Simulation summary

PET-OMat-S (machine-learned potential) gives TaAg<sub>8</sub> (I4/mmm) (ε<sub>biax</sub> = +1.6% in the (001) plane) an average volume per atom of 17.9 Å^3/atom.
PBEsol predicts that SrSnO3 (Imma) (+1.2% uniaxial strain along [010]) has an average volume per atom of 13.4 Å^3/atom. As measured, unstrained SrSnO3 (Pnma) has a volume of 13.07 Å³/atom (diffraction).